Computed values

| compound | symmetry | method | remark | result | lab value |
|---|---|---|---|---|---|
| vanadium sulfide V5S8 | C2/m | r2SCAN+U and PBEsol+U | - | electronic part of the relative permittivity (ε_el) 18.2; ionic permittivity 3.67; refractive index n 4.27; birefringence Δn 1.025; below-gap reflectance 0.385; α_e 47.2 Å³ per formula unit | - |
| SeS | Fddd | r2SCAN and r2SCAN+rVV10 | has imaginary modes | electronic part of the relative permittivity (ε_el) 4.23; refractive index n 2.06; birefringence Δn 0.512; below-gap reflectance 0.120; α_e 8.78 Å³ per formula unit; largest ω_LO among the polar modes 394 1/cm | - |
| Sr4CaS5 | I4/mmm | HSE06 | - | electronic part of the relative permittivity (ε_el) 4.26; refractive index n 2.06; birefringence Δn 0.001; below-gap reflectance 0.121; α_e 32.8 Å³ per formula unit | - |
| manganese platinum sulfide Mn2PtS6 | C2/m | r2SCAN+rVV10 and HSE06 | - | electronic part of the relative permittivity (ε_el) 12.5; ionic permittivity 4.02; refractive index n 3.53; birefringence Δn 1.627; below-gap reflectance 0.312; α_e 32.5 Å³ per formula unit | - |
| barium thulium sulfide BaTm2S4 | Pnma | r2SCAN and r2SCAN+rVV10 | - | electronic part of the relative permittivity (ε_el) 5.52; ionic permittivity 8.18; refractive index n 2.35; birefringence Δn 0.061; below-gap reflectance 0.162; α_e 24.7 Å³ per formula unit | - |
| CaNiGe2O6 | C2/c | r2SCAN+U and HSE06 | - | electronic part of the relative permittivity (ε_el) 3.39; ionic permittivity 5.60; refractive index n 1.84; birefringence Δn 0.041; below-gap reflectance 0.088; α_e 12.5 Å³ per formula unit | - |
| BaTa2O3(PO4)2 | R-3m | r2SCAN | has imaginary modes | electronic part of the relative permittivity (ε_el) 3.43; refractive index n 1.85; birefringence Δn 0.084; below-gap reflectance 0.089; α_e 25.2 Å³ per formula unit; largest ω_LO among the polar modes 1201 1/cm | - |
| α-PbO2-type MnF2 | - | HSE06 | - | electronic part of the relative permittivity (ε_el) 2.31; refractive index n 1.52; birefringence Δn 0.012; below-gap reflectance 0.042; α_e 2.80 Å³ per formula unit | MnF2 (P42/mnm): refractive index = 1.4 (single crystal, at 6000 nm), size of the birefringence = 0.029 (at 632 nm); MnF2 (rutile, P42/mnm): electronic permittivity = 2.25 (single crystal, along c, infrared reflectivity) |
| LaSeCl | Pnma | HSE06 | - | electronic part of the relative permittivity (ε_el) 6.03; refractive index n 2.46; birefringence Δn 0.074; below-gap reflectance 0.177; α_e 11.2 Å³ per formula unit | - |
| C2H9FeNO7P2 | P-1 | HSE06 | - | electronic part of the relative permittivity (ε_el) 2.61; refractive index n 1.62; birefringence Δn 0.032; below-gap reflectance 0.056; α_e 16.4 Å³ per formula unit | - |
| Ag2RhF5 | Cmcm | HSE06 | - | electronic part of the relative permittivity (ε_el) 2.82; refractive index n 1.68; birefringence Δn 0.032; below-gap reflectance 0.064; α_e 11.5 Å³ per formula unit | - |
| ZnTaO3F | P-1 | r2SCAN | - | electronic part of the relative permittivity (ε_el) 3.63; ionic permittivity 8.97; refractive index n 1.91; birefringence Δn 0.143; below-gap reflectance 0.097; α_e 8.53 Å³ per formula unit | - |
| MgKP3O9 | P-6c2 | HSE06 | - | electronic part of the relative permittivity (ε_el) 2.30; refractive index n 1.52; birefringence Δn 0.013; below-gap reflectance 0.042; α_e 13.5 Å³ per formula unit | - |
| PbFCl-type PbIF | - | HSE06 | - | electronic part of the relative permittivity (ε_el) 5.29; refractive index n 2.30; birefringence Δn 0.364; below-gap reflectance 0.155; α_e 11.1 Å³ per formula unit | - |
| barium calcium titanium hydride BaCa2Ti2H14 | I4/mmm | HSE06 | - | electronic part of the relative permittivity (ε_el) 4.89; refractive index n 2.21; birefringence Δn 0.278; below-gap reflectance 0.142; α_e 24.8 Å³ per formula unit | - |
| SmCuW2O8 | P-1 | r2SCAN | - | electronic part of the relative permittivity (ε_el) 5.02; ionic permittivity 9.22; refractive index n 2.24; birefringence Δn 0.301; below-gap reflectance 0.147; α_e 21.3 Å³ per formula unit | - |
| SrLa2Se4 | I-42d | HSE06 | - | electronic part of the relative permittivity (ε_el) 7.14; refractive index n 2.67; birefringence Δn 0.018; below-gap reflectance 0.207; α_e 30.4 Å³ per formula unit | - |
| strontium aluminum niobium oxide Sr4AlNbO8 | P2_1/c | r2SCAN | - | electronic part of the relative permittivity (ε_el) 3.64; ionic permittivity 25.0; refractive index n 1.91; birefringence Δn 0.027; below-gap reflectance 0.097; α_e 22.8 Å³ per formula unit | - |
| chromium vanadium oxide CrVO3 | R-3 | r2SCAN+U and HSE06 | - | electronic part of the relative permittivity (ε_el) 5.58; ionic permittivity 7.28; refractive index n 2.36; birefringence Δn 0.059; below-gap reflectance 0.164; α_e 7.17 Å³ per formula unit | - |
| calcium scandium fluoride CaScF5 | C2/c | HSE06 | - | electronic part of the relative permittivity (ε_el) 2.02; refractive index n 1.42; birefringence Δn 0.032; below-gap reflectance 0.030; α_e 6.54 Å³ per formula unit | - |
| LaAgMo2O8 | I-4 | r2SCAN | - | electronic part of the relative permittivity (ε_el) 4.45; ionic permittivity 8.56; refractive index n 2.11; birefringence Δn 0.033; below-gap reflectance 0.127; α_e 21.3 Å³ per formula unit | - |
| ZnMnSe2O8 | I-4m2 | r2SCAN+U and HSE06 | - | electronic part of the relative permittivity (ε_el) 3.34; refractive index n 1.83; birefringence Δn 0.114; below-gap reflectance 0.086; α_e 14.9 Å³ per formula unit; largest ω_LO among the polar modes 942 1/cm | - |
| Zn2Si2As3P | C2 | r2SCAN | - | electronic part of the relative permittivity (ε_el) 10.6; ionic permittivity 1.67; refractive index n 3.25; birefringence Δn 0.031; below-gap reflectance 0.281; α_e 30.2 Å³ per formula unit | - |
| BaVO6As | P2_1/c | r2SCAN | - | electronic part of the relative permittivity (ε_el) 3.57; ionic permittivity 9.40; refractive index n 1.89; birefringence Δn 0.142; below-gap reflectance 0.095; α_e 14.4 Å³ per formula unit | - |
| qatranaite (CaZn2(OH)6·2H2O) | - | r2SCAN | - | electronic part of the relative permittivity (ε_el) 2.54; ionic permittivity 3.39; refractive index n 1.59; birefringence Δn 0.028; below-gap reflectance 0.052; α_e 15.6 Å³ per formula unit | - |
| Sr5Ta4O15 | P-3c1 | r2SCAN | - | electronic part of the relative permittivity (ε_el) 4.20; ionic permittivity 29.9; refractive index n 2.05; birefringence Δn 0.114; below-gap reflectance 0.118; α_e 39.4 Å³ per formula unit | - |
| SeO2 | P2_12_12_1 | HSE06 | - | electronic part of the relative permittivity (ε_el) 3.80; refractive index n 1.95; birefringence Δn 0.272; below-gap reflectance 0.104; α_e 4.95 Å³ per formula unit | SeO2 (P42/mbc): refractive index = 1.76 (at 589 nm), size of the birefringence = 0.03 (at 589 nm) |
| Y2O2Se | P6_3/mmc | r2SCAN | - | electronic part of the relative permittivity (ε_el) 5.08; ionic permittivity 8.12; refractive index n 2.25; birefringence Δn 0.001; below-gap reflectance 0.149; α_e 11.9 Å³ per formula unit | - |
| BiI3 | P-31m | HSE06 | - | electronic part of the relative permittivity (ε_el) 5.98; refractive index n 2.45; birefringence Δn 0.334; below-gap reflectance 0.176; α_e 25.6 Å³ per formula unit | BiI3 (R-3): electronic permittivity = 6.4 (along c), refractive index = 3.13 (single crystal, at 1000 nm), size of the birefringence = 0.22 (single crystal, at 1200 nm, 295 K, uniaxial negative) |
| Ca3B4H12O3 | Cmc2_1 | r2SCAN | - | electronic part of the relative permittivity (ε_el) 2.85; ionic permittivity 4.87; refractive index n 1.69; birefringence Δn 0.018; below-gap reflectance 0.066; α_e 19.1 Å³ per formula unit | - |
| indium molybdenum oxide InMoO4 | Cmmm | HSE06 | - | electronic part of the relative permittivity (ε_el) 5.26; refractive index n 2.29; birefringence Δn 0.377; below-gap reflectance 0.154; α_e 10.1 Å³ per formula unit | - |
| AlAgSiS4 | I-4 | HSE06 | - | electronic part of the relative permittivity (ε_el) 4.76; refractive index n 2.18; birefringence Δn 0.016; below-gap reflectance 0.138; α_e 20.6 Å³ per formula unit | - |